First-principles data

According to PET-OMAD-S+D3(BJ) (machine-learned potential), orthorhombic Cd₅SSe₂Te₂ [Imm2] (remark: without LO-TO splitting) has a highest phonon wavenumber at q = 0 (without LO–TO splitting) of 264 cm⁻¹. According to DFT-r2SCAN, shandite Ni₃Pb₂S₂ (+2% equibiaxial strain in (0001), other strain components zero) has an avg. NN distance r_NN of 2.361 Å, a shortest bond length from S to its first coordination sphere of 2.169 Å and a first-shell S bond distance (max.) of 2.169 Å. According to TPSS, trigonal TlAlPAs [P3m1] has a V/N of 25.5 Å³ per atom. Experiment gives CsI (Pm-3m) a volume of 47.62 Å³/atom (diffraction). At the PET-OMAD-S+D3(BJ) (machine-learned potential) level, B1 cesium iodide shows a V/N of 51.7 Å³ per atom.